Calculated properties

DFT-PBEsol run on ordered Hf₁.₅Ti₀.₅Sn [Fmm2] finished: calculated band gap = 0.0 eV
DFT-PBEsol run on LaAl [P6₃/mmc], constrained to the SrAl lattice finished: calculated band gap = 0.0 eV; vs experiment: unstrained LaAl (Cmcm): band gap 0 eV (a metal, no gap)
evGW@r2SCAN run on rubidium pentafluoroantimonate(III) (Rb₂SbF₅) [Cmcm] finished: calculated band gap = 8.6 eV
DFT (LDA) run on lanthanum orthovanadate (LaVO₄) [P2/c], constrained to the LaTaO₄ lattice finished: calculated band gap = 2.1 eV; vs experiment: LaVO4 (P21/c): optical gap 3.4 eV (roughly, from a Tauc plot that assumes an indirect gap, at room temperature, by diffuse reflectance, on a polycrystal)
DFT-HSE06 run on CdI2-type SiS2 [P-3m1], +2.4% shear strain between [11-20] and [0001] finished: calculated band gap = 2.2 eV
DD-RSH-CAM run on SrZnO2 [Cmcm], on the lattice of BaZnO2 finished: calculated band gap = 4.4 eV; vs experiment: SrZnO2 (Pnma): band gap 3.95 eV (nanostructure, optical absorption edge)
r2SCAN+SOC run on Ag₂SnSb [R3m] finished: calculated band gap = 0.0 eV
DFT-HSE06 run on Pd₄Zn₂GaSn [P4/mmm] finished: calculated band gap = 0.0 eV
M06-SX run on 1T-silicon ditelluride, (0001) plane strained biaxially by +2.4%, remaining dimensions unchanged finished: calculated band gap = 0.0 eV
AM05 run on Mo₃Ir [Pm3̄n], at 2.5 GPa finished: calculated band gap = 0.0 eV; vs experiment: Mo3Ir (Pm-3n) at ambient pressure: band gap 0 eV (a metal, no gap)
mBEEF run on CuAlCOCl4 [P-1], +1% uniaxial strain along [100], other dimensions held (remark: doubtful: the cell may not be fully relaxed) finished: calculated band gap = 4.2 eV
DFT-HSE06 run on SrHgF4 [P4/mmm] finished: calculated band gap = 4.3 eV
WC run on hexagonal titanium diboride, -1.5% uniaxial deformation along [112̄0] finished: calculated band gap = 0.0 eV; vs experiment: unstrained TiB2 (P6/mmm): band gap 0 eV (a metal, no gap)
rMS-RPBEl run on VTl₂F₄ [I4/mmm], (001) plane strained biaxially by +2.4%, remaining dimensions unchanged finished: calculated band gap = 0.0 eV
DFT-HSE06 run on FrZnI₃ [P6₃/mmc] finished: calculated band gap = 2.9 eV
r2SCAN+D3(BJ) run on Y₆MoO₁₂ [R3̄], +3% [112̄0] uniaxial strain, lateral dimensions fixed finished: calculated band gap = 2.7 eV
mBJ run on SnSi2Ge2 [Cm], at 1.5 GPa finished: calculated band gap = 0.8 eV
DFT-PBEsol run on B2 IrAl [Pm-3m], -2.25% uniaxial strain along [001] finished: calculated band gap = 0.0 eV
DFT-HSE06 run on Li2TlSbO4 [I-42m] finished: calculated band gap = 2.8 eV
rev-vdW-DF2 run on B₄PAsSb₂ [Pmm2] finished: calculated band gap = 0.2 eV
DFT-HSE06 run on NiAsTe [Pmn2₁] finished: calculated band gap = 0.0 eV
DFT-HSE06 run on ThSiSe [I4/mmm], sheared by +4.5% between the [110] and [001] axes finished: calculated band gap = 0.0 eV
DFT-HSE06 run on SnSi₅ [I4̄m2], at 4.5 GPa finished: calculated band gap = 0.8 eV
TASK run on RbAlBiH [P3m1] finished: calculated band gap = 1.8 eV
optB88-vdW run on Li4AgCl5 [R3m], -2% uniaxial strain along [1-100] finished: calculated band gap = 2.7 eV
DD-r2SCANH+SOC run on MgGa₂PbN₄ [I4̄2m] finished: calculated band gap = 1.8 eV
rVV10 run on Mg₃RhAl₃Si₂ [P6̄2m] finished: calculated band gap = 0.0 eV
DFT-PBEsol run on Ba₄AsBiO [I4mm], constrained to the Ba₄SbBiO lattice finished: calculated band gap = 0.6 eV
r2SCANh+SOC run on ordered Mg₀.₂₅Cd₀.₇₅S₀.₇₅Se₀.₂₅ [Pm] finished: calculated band gap = 2.3 eV
DD-RSH-CAM run on Al₂NP [Pmc2₁], at 12 GPa finished: calculated band gap = 1.5 eV
ωB97X run on half-Heusler HfPtGe [F-43m], at 15 GPa finished: calculated band gap = 5.7 eV
DFT-HSE06 run on Mo₂Sn₃Sb [Fmm2] finished: calculated band gap = 0.0 eV